formula & symmetry & case & theory & remark & result & measured \\
\hline
Ba$_{2}$MgH$_{6}$ & Fm$\bar{3}$m & (111) face, 13.8 Å slab & PET-MAD-S 1.6 (machine-learned potential) & - & surface energy 0.33 J/m² & - \\
CaMg$_{2}$Ir & Cmcm & indium dopant on a magnesium site ($\mathrm{In_{Mg}}$), substituted fraction x = 1/16 & HSE & - & substitution energy -0.34 eV & - \\
LaPtAs & P6$_{3}$/mmc & germanium dopant on an arsenic site ($\mathrm{Ge_{As}}$), substituted fraction x = 1/12 & HSE & - & substitution energy 0.80 eV & - \\
RhSi$_{3}$As$_{2}$ & P1 & nickel dopant on a rhodium site ($\mathrm{Ni_{Rh}}$) (site 1 of 2), substituted fraction x = 1/6 & LDA+U & - & calculated gap between filled and empty levels 0.000 eV & - \\
anatase titanium dioxide & I4$_{1}$/amd & palladium dopant on a titanium site ($\mathrm{Pd_{Ti}}$), doped with 5.56% palladium & HSE & - & calculated widest gap near the Fermi level 3.313 eV; calculated gap between filled and empty levels 3.313 eV & undoped TiO2 (anatase, I41/amd): band gap 3.2 eV \\
K$_{2}$LiAs & Cmcm & neutral antisite arsenic on the lithium sublattice ($\mathrm{As_{Li}}$), supercell size: 32 atoms, reference: pure elements & r²SCAN & - & formation energy 0.58 eV & - \\
LiO (lithium peroxide) & P4$_{2}$/mnm & neutral hydrogen interstitial defect ($\mathrm{H_{i}}$), 32-atom host supercell, Li-rich regime & AM05 & doubtful: it includes the strain energy of another functional's geometry & formation energy -0.71 eV & - \\
Ba$_{2}$YS$_{3}$ & C2/m & (010) face, 18.9 Å slab & r²SCAN & - & density of states within about 0.2 eV of the Fermi level 0.323 states/eV per atom & - \\
IrIn & C2/m & (010) face, 4.4 Å slab & r²SCAN & - & density of states within about 0.2 eV of the Fermi level 0.773 states/eV per atom & - \\
FePt$_{4}$Pd$_{4}$ & I4/mmm & - & r²SCAN & - & net magnetic moment 0.72 μB per atom & - \\
BaSrPt$_{2}$Sn$_{6}$ & Amm2 & - & SCAN & doubtful: it includes the strain energy of another functional's geometry & formation energy -0.76 eV per atom & - \\
Rb$_{2}$AgBr$_{3}$Cl & Amm2 & - & r2SCAN+rVV10 & - & density of states within about 0.4 eV of the Fermi level 0.341 states/eV per atom & - \\